First-principles data

rock salt strontium oxide, P = 12 GPa by PET-OMAD-S (machine-learned potential) -> bulk modulus 130 GPa; vs measured: SrO (Fm-3m) at ambient pressure: bulk modulus 89.28 GPa (298 K, isothermal)
trigonal InAl2P2Sb (space group P3m1) by PBEsol -> formation energy -0.2 eV per atom
AlBAs2 (space group P-4m2) by PET-OMAD-S (machine-learned potential) -> bulk modulus 91 GPa
rhombohedral RuRh (space group R-3m) by r2SCAN -> density of states within about 0.2 eV of the Fermi level 0.978 states/eV per atom, mean Fermi velocity 6.369 10⁵ m/s, Drude plasma energy (mean over directions) 9.473 eV, Drude plasma energy (in the basal plane) 9.758 eV, Drude plasma energy (along c) 8.876 eV, resistivity times mean free path, ρλ (mean over directions) 4.084 10⁻¹⁶ Ω m²
InGa2PSb2 (space group I-4m2) by r2SCAN -> volume 28 Å³ per atom
rock-salt SrS (space group Fm-3m), -1% uniaxial strain along [001] by LAK -> hole mass (harmonic mean over directions) 0.602 m_e, energy relative to the unstrained cell 1.215 meV/atom, uniaxial stress, positive in tension -1.239 GPa
orthorhombic Ti2NbMoN4 (space group Cmmm) by PET-MAD-S 1.6 (machine-learned potential) -> volume 10 Å³ per atom
trigonal WMoCAl (space group P3m1), with the lattice vectors of WMoCSi by PBE -> density of states within about 0.2 eV of the Fermi level 0.501 states/eV per atom, mean Fermi velocity 3.681 10⁵ m/s
cubic CaSiF6 (calcium hexafluorosilicate) (space group Fm-3m) by LDA -> formation energy -3.8 eV per atom; vs measured: CaSiF6 (tetragonal): formation enthalpy -2824 kJ/mol (298.15 K)
rock salt lead selenide by LDA -> longitudinal speed of sound in a polycrystal 3.441 km/s, transverse speed of sound in a polycrystal 1.944 km/s, elastic Debye temperature 213.3 K; vs measured: longitudinal speed of sound 3220 m/s (NaCl type), transverse speed of sound 1750 m/s (300 K, ultrasonic pulse-echo), Debye temperature 153 K (rock salt, ceramic, calorimetric, low-temperature heat capacity)
tetragonal Li2AlGaTe4 (space group I-4) by PBEsol -> volume 29 Å³ per atom
Hg4Te3S (space group P-43m) by LDA -> volume 31 Å³ per atom
Li2F (space group P-3m1), on the lattice of Ag2F by PBEsol -> density of states within about 0.2 eV of the Fermi level 0.139 states/eV per atom, Drude plasma energy (mean over directions) 4.085 eV, Drude plasma energy (in the basal plane) 4.928 eV, Drude plasma energy (along c) 1.215 eV, resistivity times mean free path, ρλ (mean over directions) 23.92 10⁻¹⁶ Ω m², resistivity times mean free path, ρλ (in the basal plane) 16.43 10⁻¹⁶ Ω m²
rock salt sodium bromide, P = 1 GPa by LDA -> volume 24 Å³ per atom; vs measured: NaBr (Fm-3m) at ambient pressure: volume 26.65 Å³/atom (305 K, diffraction)
TaMo3N4 (space group P-6m2) by r2SCAN (remark: without LO-TO splitting) -> highest zone-center phonon 628 cm⁻¹
trigonal TaTiMo (space group P3m1) by PBE (remark: doubtful) -> mean Fermi velocity 3.230 10⁵ m/s